Computed values

ottemannite Sn2S3 (Pnma) was studied in perturbation theory (r2SCAN), where its ion-clamped dielectric constant passed to AMSET equals 8.6.
monoclinic LaYO<sub>4</sub> (Cm) was studied in derived from first-order quasi-harmonic phonons in HSE06 (with r2SCAN's k-mesh correction), where its absolute deviation from 5 × 10⁻⁶/K of the average CLTE between 300 and 1000 K, calculated with HSE06 equals 5.83 ×10⁻⁶ K⁻¹.
cubic Zn<sub>3</sub>Rh<sub>4</sub>Sb (Im-3m) was studied in r2SCAN, where its RMS Fermi velocity v<sub>F</sub>,rms equals 6.13 10⁵ m/s, its ω<sub>p</sub>,a equals 4.17 eV, its plasma frequency along the b axis equals 4.17 eV and its plasma frequency ω<sub>p</sub> along c equals 4.17 eV.
Within r2SCAN, Mg4CdSe5 (Cmc21) (temperature: 300) is found to have a lattice contribution to the thermal conductivity at room temperature, maximized over direction (Boltzmann equation, r2SCAN functional) of 7.82 W/mK, a r2SCAN-BTE orientationally averaged lattice thermal conductivity at room temperature in the isotopically pure limit of 6.45 W/mK, a proportion of heat-carrying phonon scattering due to four-phonon interactions in an r2SCAN BTE calculation at room temperature of 14.8 %, a phonon mean free path at 50% cumulative lattice thermal conductivity at room temperature (BTE, r2SCAN) of 114.0 nm, an aa component of the lattice thermal conductivity tensor at room temperature (BTE with r2SCAN force constants) of 4.89 W/mK and a phonon thermal conductivity along b at room temperature from r²SCAN Boltzmann transport calculations of 5.90 W/mK.
rhombohedral MoTiN<sub>2</sub> (R-3m) was studied in r2SCAN, where its volumetric mass density equals 7.32 g cm⁻³, its energy above the lowest-energy combination of other phases equals 159 meV atom⁻¹, its atomisation energy per atom equals 6.06 eV atom⁻¹ and its electronic DOS g(E<sub>F</sub>) equals 0.50 per eV per atom.
monoclinic MoHgO<sub>4</sub> (P2/c) was studied in HSE06, where its calculated minimum direct band gap equals 3.23 eV.
As measured, Ga2O3 (Pna21) has a Young's modulus of 256.1 GPa (film, (001) face, nanoindentation). As measured, Ga2O3 (β, C2/m) has a shear modulus of 88 GPa (298 K, Voigt average of measured single-crystal stiffnesses). Within r2SCAN, κ-Ga2O3 (Pna21) is found to have a G of 76.9 GPa and a Young's modulus (Y) of 205 GPa.
Within r2SCAN+DMFT at 600 K with a fixed double counting, TiNiSi-type CoMnGe is found to have a change in resistivity ρ on lowering the assumed scattering rate from Γ to Γ/10 of 0.00 %, a thermoelectric power factor S²σ of the paramagnetic phase at 600 K from DMFT of 2.0 μW/(cm K²) and a κ<sub>el</sub> (DMFT, PM phase, T = 600 K) of 6.6 W/mK.
Within r2SCAN, orthorhombic HgNa<sub>2</sub>F<sub>6</sub> (Pnnm) is found to have a volumetric mass density of 4.20 g cm⁻³, an energy above the lowest-energy combination of other phases of 20 meV atom⁻¹ and an atomisation energy per atom of 2.79 eV atom⁻¹.
Within r2SCAN, rhombohedral MoHf<sub>3</sub>C<sub>4</sub> (R-3m) is found to have a cell volume per atom of 11.9 A^3/atom.
Within r2SCAN, tetragonal Pb<sub>4</sub>Tl<sub>5</sub> (I4/mmm) is found to have a B<sub>0</sub> of 34 GPa.
tetragonal In<sub>3</sub>RuY<sub>4</sub> (P4/mmm) was studied in r2SCAN (remark: the magnetic order is undecided), where its net magnetization equals 0.05 μB per atom.
triclinic Ti<sub>6</sub>SrO<sub>13</sub> (P-1) was studied in r2SCANh, where its optical permittivity ε<sub>opt</sub> equals 5.20, its lowest zone-center optical phonon frequency equals 61 1/cm and its ω<sub>max</sub>(Γ) with LO–TO splitting equals 884 1/cm.
Within r2SCAN+rVV10, orthorhombic Pt<sub>5</sub>Mn<sub>2</sub>Ge (Pbam) is found to have a cell volume per atom of 14.8 A^3/atom.
Within r2SCAN+rVV10, monoclinic ZnCsBr<sub>3</sub> (C2/m) is found to have a heat of formation of -1.48 eV atom⁻¹.
Within r2SCAN, rhombohedral RuCa<sub>4</sub>O<sub>6</sub> (R-3c) is found to have a heat of formation of -2.69 eV atom⁻¹.
Ga2Ti2O7 (P-1) was studied in r2SCAN, where its cell volume per atom equals 10.2 A^3/atom.
orthorhombic ScLaO<sub>3</sub> was studied in r2SCANh, where its heat of formation equals -3.87 eV atom⁻¹.
SnSe2 (P21/c) was studied in HSE06, with r2SCAN's spin-orbit correction, where its calculated bandgap of the photodiode absorber equals 2.27 eV.
Within HSE06, tetragonal FeLaSrO<sub>4</sub> (I4mm) is found to have an optical birefringence at a wavelength of 193 nm based on the HSE06 electronic structure of 0.153 and a refractive index n at 193 nm from the HSE06 band structure of 2.18.
monoclinic Ni<sub>3</sub>Ca<sub>2</sub>O<sub>8</sub> (C2/m) was studied in r2SCAN, of the electrons alone, at long wavelengths, where its optical birefringence equals 0.725 and its real part of the refractive index equals 2.672.
AgCu2AsTe4 (I-4) was studied in r2SCAN, where its net magnetization equals 0.00 μB per atom.
Within r2SCAN+rVV10, Na4Sn2Bi5 (P2/m) is found to have a G of 12 GPa and a Young's modulus (Y) of 32 GPa.
Within r2SCAN, for the best-conducting or the mean polarisation, cubic GaZn<sub>3</sub>Sc<sub>4</sub> (Im-3m) (remark: above a zero of ε1 at 0.85 eV that is too damped to count) is found to have a lowest plasmon energy for the electric field along the most conductive direction or averaged over directions of 13.62 eV.
Within r2SCAN, rhombohedral Au<sub>8</sub>LiK<sub>3</sub> (R3m) is found to have a volumetric mass density of 10.89 g cm⁻³, an energy above the lowest-energy combination of other phases of 41 meV atom⁻¹, an atomisation energy per atom of 2.94 eV atom⁻¹ and an electronic DOS g(E<sub>F</sub>) of 0.27 per eV per atom.
Within r2SCAN+rVV10, tetragonal CdMgSi<sub>2</sub>As<sub>4</sub> (I-4) is found to have a G of 33 GPa and a Young's modulus (Y) of 85 GPa.
rhombohedral BiSbSeBr (R-3m) was studied in Boltzmann equation in the hybrid HSE06+D3 (remark: k-mesh untested), where its κ<sub>L</sub> anisotropy (max/min) at room temperature from the HSE06 phonon BTE equals 5.87, its smallest principal value of the HSE06 BTE lattice thermal conductivity tensor at room temperature equals 0.56 W/mK and its average lattice thermal conductivity at room temperature (HSE06) equals 2.39 W/mK.
the tetragonal BeCdO<sub>2</sub>(110) surface (I-42d) was studied in r2SCAN, where its ionization potential (IP) equals 6.08 eV.
Experimentally, ThS2 (Pnma) has a density of 7.3 g/cm³ (pycnometry). PbCl2-type ThS<sub>2</sub> (Pnma) was studied in optB86b-vdW, where its volumetric mass density equals 7.38 g cm⁻³ and its energy above the lowest-energy combination of other phases equals -105 meV atom⁻¹.
Within Boltzmann equation in r2SCAN, Kurrol's salt (NaPO<sub>3</sub>) (P2<sub>1</sub>/c) is found to have a fractional contribution of intermode tunnelling to κ<sub>ph</sub> at room temperature from the phonon Boltzmann equation in r2SCAN of 39.45 %, a maximum-to-minimum directional phonon thermal conductivity ratio at room temperature from the r²SCAN functional of 1.92, a κ<sub>lat</sub> along the lowest-conductivity axis (T = 300 K, r²SCAN) of 0.88 W/mK, a mean relative phonon linewidth at room temperature (r2SCAN) of 6.0 % and an average lattice thermal conductivity at room temperature from the Boltzmann transport equation with r2SCAN of 1.21 W/mK.
Experimentally, Y2O3 (Ia-3) has a formation enthalpy of -1905.3 kJ/mol (298 K). Within r2SCAN, A-type Y<sub>2</sub>O<sub>3</sub> (P-3m1) is found to have a heat of formation of -3.82 eV atom⁻¹.
Within r2SCAN, cubic Al<sub>16</sub>Ru<sub>7</sub>Zr<sub>6</sub> (Fm-3m) is found to have a B<sub>0</sub> of 158 GPa.